rhombohedral AgKH2 (R3m); vdW-DF3-opt2 (remark: without LO-TO splitting); top optical phonon 1006 cm⁻¹
AlB3P2As2 (P3m1); DFT-r2SCAN (remark: without LO-TO splitting); top optical phonon 744 cm⁻¹
GaGeP (P3m1); DFT-r2SCAN (remark: without LO-TO splitting); top optical phonon 378 cm⁻¹
tetragonal ordered Sn0.5Ge0.5S2 (I-4), +4.5% biaxial strain in the (100) plane; PET-OMAD-S (machine-learned potential) (remark: without LO-TO splitting); top optical phonon 375 cm⁻¹
orthorhombic ordered Mo0.25W0.75 (Immm), +1% biaxial strain in the (010) plane; DFT-r2SCAN (remark: without LO-TO splitting); top optical phonon 250 cm⁻¹
cubic pyrochlore calcium pyrotantalate; r²SCAN+D3(BJ)-ATM (remark: without LO-TO splitting); top optical phonon 916 cm⁻¹
HfMo2VC4 (I4/mmm); DFT-PBEsol (remark: without LO-TO splitting); top optical phonon 713 cm⁻¹
L11 PtAg; MACE-MPA-0 (machine-learned potential) (remark: without LO-TO splitting); top optical phonon 165 cm⁻¹
rhombohedral ordered ZnS0.6Se0.2Te0.2 (R3m); DFT-r2SCAN (remark: without LO-TO splitting); top optical phonon 334 cm⁻¹
tetragonal LiSr2AgO4 (P4/mmm); rVV10 (remark: without LO-TO splitting); top optical phonon 544 cm⁻¹
L12 AuPd3; AM05 (remark: without LO-TO splitting); top optical phonon 211 cm⁻¹
trigonal AlSCl (P3m1), +0.5% uniaxial strain along [1-100]; DFT (LDA) (remark: without LO-TO splitting); top optical phonon 578 cm⁻¹
tetragonal CoNiAl2 (P4/mmm); DFT-HSE06 (remark: without LO-TO splitting); top optical phonon 398 cm⁻¹
beta-GaSe (P63/mmc), -1% biaxial strain in the (10-10) plane; r²SCAN+D3(BJ) (remark: without LO-TO splitting); top optical phonon 313 cm⁻¹ [measured: unstrained GaSe (hexagonal layered (beta), P63/mmc): highest zone-centre phonon = 306.4 cm⁻¹ (single crystal, Raman scattering)]
tetragonal ordered Ba0.25Ca0.75Se (P4/mmm); DFT-PBEsol (remark: without LO-TO splitting); top optical phonon 228 cm⁻¹
CdZn3Te4 (P-4m2); DFT (LDA) (remark: without LO-TO splitting); top optical phonon 198 cm⁻¹